First-principles data

PW91 run on LaYO3 (P3m1) finished: volume = 15.3 Å³/atom
rev-vdW-DF2 run on NbWMo2Se8 (niobium tungsten molybdenum selenide) (P-6m2, No. 187), -1.5% uniaxial strain along [1-100] finished: volume = 20.7 Å³/atom
SevenNet-0 (machine-learned potential) run on Nb2CSi (R-3m, No. 166) finished: volume = 14.3 Å³/atom
PBE+D3(BJ) run on AuGaH4 (gold gallium hydride) (Cmmm, No. 65) finished: volume = 10.9 Å³/atom
DFT (PBEsol) run on Cd5SeTe4 (I4/mmm, No. 139), -1% uniaxial strain along [110] finished: volume = 26.0 Å³/atom
DFT (PBEsol) run on SrCd2As2 (strontium cadmium arsenide) (P-3m1, No. 164) finished: volume = 25.1 Å³/atom
GFN1-xTB (tight binding) run on laitakarite (Bi4Se3), +0.8% biaxial strain in the (0001) plane finished: volume = 27.6 Å³/atom; vs measured: unstrained Bi4Se3 (R-3m): volume 30.08 Å³/atom (diffraction)
DFT (PBEsol) run on disodium telluride (P63/mmc, No. 194) finished: volume = 27.9 Å³/atom; vs measured: Na2Te (Fm-3m): volume 32.42 Å³/atom (diffraction)
DFT (PBEsol) run on GaBAs2 (R3m), -1.5% biaxial strain in the (0001) plane finished: volume = 17.7 Å³/atom
PET-OMat-S (machine-learned potential) run on In4SbAlAs5P (Cm, No. 8) finished: volume = 28.8 Å³/atom
PBE+D3(BJ) run on ScAl2N3 (scandium aluminum nitride) (P-3m1, No. 164) finished: volume = 11.0 Å³/atom
rVV10 run on Sn2AsBr (Amm2, No. 38), at 1 GPa finished: volume = 28.3 Å³/atom